Calculated properties

LiCu6Ge (space group #187) by PBEsol => phonon-limited resistivity at 300 K 8 μΩ cm
TiTaAlC (space group #187) by PBEsol => phonon-limited resistivity at 300 K 20 μΩ cm
Ta2HfC3 (space group #71) by r2SCAN => phonon-limited resistivity at 300 K 19 μΩ cm
Hf2Ta2CN3 (space group #156), fixed Hf2Zr2CN3 cell by r2SCAN => phonon-limited resistivity at 300 K 100 μΩ cm
Sr2RhZn (space group #38) by PBEsol => phonon-limited resistivity at 300 K 23 μΩ cm
SrAlZn2Ga (space group #44) by r2SCAN => phonon-limited resistivity at 300 K 14 μΩ cm
TiAlSi (space group #189) by r2SCAN => phonon-limited resistivity at 300 K 76 μΩ cm
RuCu2 (space group #164) by r2SCAN => phonon-limited resistivity at 300 K 14 μΩ cm
SrMgZn2 (space group R3m) by PBEsol => phonon-limited resistivity at 300 K 18 μΩ cm
CaLuZn4 (space group #216) by PBEsol => phonon-limited resistivity at 300 K 18 μΩ cm
W3NbC2N2 (space group #25), fixed Ta3NbC2N2 cell by PBEsol => phonon-limited resistivity at 300 K 36 μΩ cm
Ti4ZnSiC2 (space group P-6m2) by r2SCAN => phonon-limited resistivity at 300 K 27 μΩ cm
RbIn4 (space group #139) by r2SCAN => phonon-limited resistivity at 300 K 23 μΩ cm
MgY2Au (space group #123) by PBEsol => phonon-limited resistivity at 300 K 55 μΩ cm
YAg2Al (space group #194), fixed YPd2Al cell by PBEsol => phonon-limited resistivity at 300 K 19 μΩ cm
NbZr3C2N2 (space group Cmmm), on the lattice of HfZr3C2N2 by PBEsol => phonon-limited resistivity at 300 K 22 μΩ cm
CaAgGa3 (space group #119), fixed CaMgGa3 cell by PBEsol => phonon-limited resistivity at 300 K 17 μΩ cm
Mo2N (space group P-31m), on the lattice of Nb2N by r2SCAN (remark: doubtful) => phonon-limited resistivity at 300 K 85 μΩ cm
Sc6Ga2N (space group #225), +1% equibiaxial strain in (001), other strain components zero by r2SCAN => phonon-limited resistivity at 300 K 79 μΩ cm
Ti2Cu2InGa (space group #187), fixed Ti2Pd2InGa cell by r2SCAN => phonon-limited resistivity at 300 K 49 μΩ cm
LaCo2B2 (space group #70), fixed YCo2B2 cell by r2SCAN => phonon-limited resistivity at 300 K 30 μΩ cm; vs observed: unstrained LaCo2B2 (I4/mmm): resistivity = 70 μΩ cm (polycrystal, 300 K, DC four-probe)
LaCuSb (space group P63/mmc) by PBEsol => phonon-limited resistivity at 300 K 86 μΩ cm
MoIr7 (space group Fm-3m) by r2SCAN => phonon-limited resistivity at 300 K 8 μΩ cm
Ti3HfCN3 (space group #99) by r2SCAN => phonon-limited resistivity at 300 K 36 μΩ cm